Calculated properties

When Th2Se5 (space group Pbcn, No. 60) is calculated with revPBE, the formation energy from the elements is -1.46 eV per atom.
We ran DFT (PBEsol) on Na2CdGe2S6 (space group Cc) and found that its formation energy from the elements is -0.69 eV per atom.
When cubic double perovskite Ba2ZnWO6 is calculated with r2SCAN, corrected for spin-orbit coupling, the formation energy from the elements is -2.70 eV per atom.
When NaSmP2S6 (space group P21/c) is calculated with revPBE, the formation energy from the elements is -0.88 eV per atom.
We ran revPBE+D3 on YCo3B2 (space group P6/mmm) and found that its formation energy from the elements is -0.56 eV per atom.
We ran HSE06+D3 on hexagonal Na3Sb and found that its formation energy from the elements is -0.54 eV per atom. In experiments on Na3Sb (P63/mmc), the formation enthalpy is -0.5506 eV/atom (solution calorimetry in 1 M HCl).
When KBO2 (space group R-3c) is calculated with rev-vdW-DF2, the formation energy from the elements is -2.42 eV per atom. Experiment gives it a formation enthalpy of -981.6 kJ/mol (298.15 K).
When Fe2CoGa (space group F-43m, No. 216) is calculated with revPBE, the formation energy from the elements is -0.13 eV per atom.
When fluorite CdF2 is calculated with HSE06 hybrid DFT, the formation energy from the elements is -2.32 eV per atom. Experiment gives CdF2 (Fm-3m) a formation enthalpy of -164.9 kcal/mol, or -2.384 eV/atom (298 K).
When cubic Tl2Cd2(SO4)3 is calculated with revPBE+D3 (remark: D3 may have made this false), the formation energy from the elements is -1.34 eV per atom.
We ran HSE06 hybrid DFT on GdIn3 (space group Pm-3m, No. 221) and found that its formation energy from the elements is -0.50 eV per atom.
When TbVO4 (space group I41/amd, No. 141) is calculated with HSEsol, the formation energy from the elements is -3.22 eV per atom.